{"compound": "Mo2C(1 1 0) slab", "space_group": "Pnnm", "system": "10.4 Å film", "method": "HSE06", "work function [eV]": 3.82, "experiment": "Mo2C (phase not stated): work function 4.74 eV"}
{"compound": "CsIO3", "space_group": "Pmn21", "system": "N substituting for O (5-fold site), 1 in 18", "method": "r2SCAN", "remark": "doubtful", "calculated widest gap near the Fermi level [eV]": 1.766, "experiment": "undoped CsIO3 (R3m): band gap 4.2 eV (powder)"}
{"compound": "TaNbSnTe6", "space_group": "Cm", "method": "LDA", "formation energy [eV/atom]": -0.29}
{"compound": "HfZr2N", "space_group": "Cmc21", "system": "(100) surface, 6.4 Å film", "method": "HSE06", "remark": "doubtful: it includes the strain energy of another functional's geometry", "surface energy [J/m2]": 2.22}